Computed values

PET-OMAD-S (machine-learned potential) run on MgZnSn (space group F-43m) (remark: without LO-TO splitting) finished: highest zone-center phonon = 195 cm-1
DFT (LDA) run on BeZnSeTe (space group P3m1) (remark: without LO-TO splitting) finished: highest zone-center phonon = 523 cm-1
DFT-r2SCAN run on HfVCSi (space group P4/mmm) (remark: without LO-TO splitting) finished: highest zone-center phonon = 534 cm-1
DFT-PBEsol run on zinc-blende ZnS, (001)-plane biaxial strain: +3% (remark: without LO-TO splitting) finished: highest zone-center phonon = 270 cm-1 [experiment: unstrained ZnS (F-43m): highest zone-centre phonon = 277 cm⁻¹ (Raman scattering at room temperature)]
DFT-PBEsol run on Al2GaN3 (space group I4/mmm) (remark: without LO-TO splitting) finished: highest zone-center phonon = 708 cm-1
PET-OMAD-S (machine-learned potential) run on rock-salt PbTe (remark: without LO-TO splitting) finished: highest zone-center phonon = 43 cm-1 [experiment: highest zone-centre phonon = 18 cm⁻¹ (rock salt, 5 K, optical spectroscopy)]
PET-OMAD-S (machine-learned potential) run on YNi2B2C (space group I4/mmm) (remark: without LO-TO splitting) finished: highest zone-center phonon = 1262 cm-1
DFT-r2SCAN run on B2 ScAg, +2% uniaxial deformation along [001] (remark: without LO-TO splitting) finished: highest zone-center phonon = 163 cm-1